DFT results

| crystal | symmetry | system | method | remark | result | measured |
|---|---|---|---|---|---|---|
| PbSnSTe | R3m | at 0.5 GPa | LDA | - | mean atomic volume 27.0 Å³/atom | - |
| wurtzite InP | P63mc | +0.8% uniaxial strain along [1-100] | Vashishta (force field) | without LO-TO splitting | top zone-centre optical mode 356 1/cm | unstrained InP (zinc blende, F-43m): highest zone-centre phonon 302 cm⁻¹ (confocal micro-Raman) |
| K3Li3PAs | R3m | +1.6% biaxial strain in the (0001) plane | PET-MAD-S 1.6 (machine-learned potential) | - | mean atomic volume 28.0 Å³/atom | - |
| B1 magnesium telluride | - | - | r²SCAN | without LO-TO splitting | top zone-centre optical mode 144 1/cm | MgTe (phase not stated): zone-centre TO phonon 235 cm⁻¹ (300 K, Raman spectroscopy) |
| AuBiV2O6 | Pmm2 | - | PBE | - | calculated E_gap 0.00 eV | - |
| TiS3 | P21/m | +1.5% biaxial strain in the (001) plane, other dimensions held | LDA | - | calculated E_g (direct) 0.251 eV | TiS3 (P21/m): optical gap 1.07 eV (at an unstated temperature, from the photocurrent's spectrum, on interconnected ribbons) |
| WMoO6 | - | sheet | LDA | doubtful | E_vac − E_CBM 8.90 eV | - |
| ZrTiCu2 | P4mm | -0.5% biaxial strain in the (001) plane | EAM (force field) | - | mean atomic volume 15.3 Å³/atom | - |
| BaAg2ZrTe4 | Cmm2 | +3% uniaxial strain along [100], other dimensions held | HSE03 | - | calculated E_g (direct) 1.986 eV | - |
| B2NAs | P3m1 | on the lattice of B2NP | LDA | - | electronic density of states near the Fermi level (within about 0.2 eV) 0.215 states/eV per atom | - |
| TaSe2 (tantalum diselenide) | - | freestanding sheet | rev-vdW-DF2 | - | electronic density of states near the Fermi level (within about 0.2 eV) 0.815 states/eV per atom; average in-plane Young's modulus of the sheet 89.39 N/m | - |
| Pb2Hg3S5 | I-4m2 | -2% biaxial strain in the (001) plane | PBEsol | - | relative change in the (001) interplanar spacing 2.859 % | - |
| GeSi5 | I-4m2 | -2.25% biaxial strain in the (001) plane, other dimensions held | Tersoff (force field) | - | softest optical mode frequency at q = 0 (negative if unstable) 167.7 1/cm | - |
| Ga5AlAs6 | Pm | - | LDA | - | hole effective mass (harmonic mean over directions) 0.094 mₑ | - |
| La2CoNiSe6 | R-3 | +1.5% shear strain between [1-100] and [0001] | PBE | - | magnetic moment per atom 0.08 μB per atom | - |
| NbNiSi | F-43m | -2.25% biaxial strain in the (111) plane | PBE | - | mean atomic volume 14.9 Å³/atom | - |